With DFT (PBEsol), we obtain for La4PTe3 (I4/mmm, no. 139) a mean atomic volume of 31.2 A^3/atom.

Calculations on Sn3TiSSe7 (P3m1, no. 156) (-0.75% (0001) biaxial strain) with r2SCAN+D3(BJ) yield a mean atomic volume of 24.6 A^3/atom.

Calculations on beta-WB (+2.4% (001) biaxial strain) with HSE06 hybrid DFT yield a mean atomic volume of 10.6 A^3/atom. Experiment gives unstrained WB (I41/amd) a volume of 10.27 Å³/atom (diffraction).

With DFT (PBEsol), we obtain for CuLaSTe (R-3m, no. 166) a mean atomic volume of 24.8 A^3/atom. In the lab, CuLaSTe (P21/c) shows a volume of 23.46 Å³/atom (153 K, diffraction).

Calculations on cyclododecasulfur (S) with rev-vdW-DF2 yield a mean atomic volume of 25.3 A^3/atom. Measurements on S (Pnnm) find a volume of 26.05 Å³/atom (diffraction).

With r2SCAN meta-GGA, we obtain for Au2Te2Se (C2/m, no. 12) (remark: doubtful: the cells may differ in a second way, such as a distortion that only some of them made, so their differences needn't come from the stated change) a mean atomic volume of 23.7 A^3/atom.

Calculations on ZnS (P6_3mc, no. 186) (at 7.5 GPa) with r2SCAN meta-GGA yield a mean atomic volume of 18.1 A^3/atom. As measured, ZnS (16-layer polytype, P63mc) at ambient pressure has a volume of 19.78 Å³/atom (diffraction).

Calculations on Ti3Sr2O8 (C2/m, no. 12) with DFT (PBEsol) yield a mean atomic volume of 13.2 A^3/atom.

Calculations on Au4V (C2/m, no. 12) with DFT (PBEsol) yield a mean atomic volume of 16.4 A^3/atom.

With DFT (PBEsol), we obtain for TiSSe (I2_12_12_1, no. 24) (+1% strain applied along the [010] axis) a mean atomic volume of 25.7 A^3/atom.

With r2SCAN meta-GGA, we obtain for ZrMn2 (Fd-3m) a mean atomic volume of 14.9 A^3/atom.

With r2SCAN+rVV10, we obtain for TaNi2B4 (Immm) a mean atomic volume of 8.5 A^3/atom.

Calculations on Ti3VC2P2 (P-3m1) (+2.4% uniaxial strain along [0001]) with r2SCAN+D3(BJ) yield a mean atomic volume of 12.1 A^3/atom.

With r2SCAN+D3(BJ), we obtain for C6H5IN2 (P-1, no. 2) a mean atomic volume of 13.2 A^3/atom.

With r2SCAN meta-GGA, we obtain for Pd2BaSb2 (I4/mmm, no. 139) (+1.2% strain applied along the [100] axis) a mean atomic volume of 25.1 A^3/atom.

Calculations on SnSe (Pm-3m, no. 221) with optPBE-vdW yield a mean atomic volume of 25.8 A^3/atom. Measurements on SnSe (Fm-3m) find a volume of 27.27 Å³/atom (diffraction).

Calculations on Hf5C4S (R-3m) with DFT (PBEsol) yield a mean atomic volume of 13.2 A^3/atom.

With MACE-MPA-0 (machine-learned potential), we obtain for MnCoSi (P-62m) a mean atomic volume of 11.8 A^3/atom. In experiments on MnCoSi (Pnma), the volume is 12.34 Å³/atom (diffraction).

With HSE06 hybrid DFT, we obtain for In2Cu2S3Te (C2, no. 5) (at 2 GPa) a mean atomic volume of 22.9 A^3/atom.

With r2SCAN meta-GGA, we obtain for Sc4Mn2Fe2Si3Ge (Pm) (+3% biaxial strain in the (010) plane) a mean atomic volume of 16.7 A^3/atom.

With MACE-MPA-0 (machine-learned potential), we obtain for MgSi2O5 (Cmcm, no. 63) a mean atomic volume of 9.8 A^3/atom.

Calculations on GaSnTlF6 (P3, no. 143) with rev-vdW-DF2 yield a mean atomic volume of 16.3 A^3/atom.

Calculations on Ni4PtPd2Mn (P4/mmm, no. 123) with r2SCAN meta-GGA yield a mean atomic volume of 12.8 A^3/atom.

With DFT (PBEsol), we obtain for SnCd2GeP2As2 (C2, no. 5) a mean atomic volume of 24.9 A^3/atom.